## SrAcGaO4 (I4mm)
HLE16 results
electron effective mass: 0.44 mₑ

## Pb3S2Se (Immm)
PET-OMAD-S (machine-learned potential) results
lowest optical phonon frequency at Γ (imaginary shown as negative): 32.45 cm⁻¹

## ordered K0.25Rb0.75SrBi (I4mm, no. 107), +3.6% biaxial strain parallel to (001), zero out-of-plane strain
HSE06 results
remark: without LO-TO splitting
highest optical phonon frequency at Γ: 134 cm⁻¹

## NiPtW (P4/nmm, no. 129)
r2SCAN results
magnetization M: 0.29 μB per atom

## GaCuPd2 (P4/mmm, no. 123)
PBEsol results
elastic stiffness c13: 155.0 GPa
elastic stiffness c33: 223.9 GPa
elastic stiffness c44: 95.34 GPa
VRH Poisson's ratio: 0.326
aggregate compressional wave velocity VP: 5.092 km/s
vt (polycrystal): 2.587 km/s

## wurtzite ZnO (P63mc)
Tersoff (force field) results
lowest optical phonon frequency at Γ (imaginary shown as negative): 115.8 cm⁻¹

## TiAg2MgS4 (I-4, no. 82)
PBEsol results
elastic stiffness c13: 59.53 GPa
elastic stiffness c33: 75.28 GPa
elastic stiffness c44: 14.22 GPa
VRH Poisson's ratio: 0.413
aggregate compressional wave velocity VP: 4.542 km/s
vt (polycrystal): 1.746 km/s

## Rb3Cs3H3BrCl2 (Cm, no. 8)
HSE06 results
calculated Eg: 4.15 eV

## ordered Sr1.5Ca0.5Mg3Ga (R3m, no. 160)
r2SCAN results
V/N: 27.9 Å³ per atom

## Ti2PdFeZn2In2 (P-4m2)
r2SCAN results
remark: doubtful
calculated Eg: 0.00 eV

## NiNb (Pmma, no. 51)
LDA results
calculated Eg: 0.00 eV

## Ge5C3 (I-42m, no. 121)
PBE0 results
calculated Eg: 1.61 eV

## ZnSrBaAs2 (Cmc2_1, no. 36)
PBEsol+D3(BJ) results
remark: doubtful: it includes the strain energy of another functional's geometry
ΔEf: -0.97 eV atom⁻¹

## Nb3LiO8 (C2/c, no. 15)
MACE-MPA-0 (machine-learned potential) results
ΔEf: -2.70 eV atom⁻¹

## ZrGe (Cmcm, no. 63)
HSE06 results
remark: without LO-TO splitting
highest optical phonon frequency at Γ: 257 cm⁻¹

## Sn2CuNi3 (P6/mmm, no. 191)
HSE06 results
calculated Eg: 0.00 eV

## CdCs2GeCl6 (Fm-3m, no. 225)
PET-MAD-S 1.6 (machine-learned potential) results
ΔEf: -1.66 eV atom⁻¹

## α-Pt2Si
PET-OMAD-S (machine-learned potential) results
remark: doubtful
V/N: 15.2 Å³ per atom
experiment: volume = 15.49 Å³/atom (diffraction)

## MgTiRhGa (F-43m)
PBEsol+DMFT results
maximum dynamically screened moment of a d shell in the paramagnetic state: 0.045 μ_B
maximum equal-time d-shell moment: 1.658 μ_B

## TiSiSb (P4/nmm)
PBEsol results
incompressibility: 121 GPa

## La2PtAgZn4 (Amm2)
HSE06 results
ΔEf: -0.55 eV atom⁻¹

## CsCaSbCl6 (P312)
PBEsol results
lowest optical phonon frequency at Γ (imaginary shown as negative): 29.69 cm⁻¹
average high-frequency dielectric constant: 2.897
zero-frequency electronic refractive index (directional average): 1.702
birefringence Δn (ne − no): -0.117

## Mg3HfZr2Ir3In3 (Imm2)
HLE17 results
remark: doubtful
electron effective mass: 0.72 mₑ

## Zr3Y (P4/mmm, no. 123)
r2SCAN+SOC results
V/N: 25.5 Å³ per atom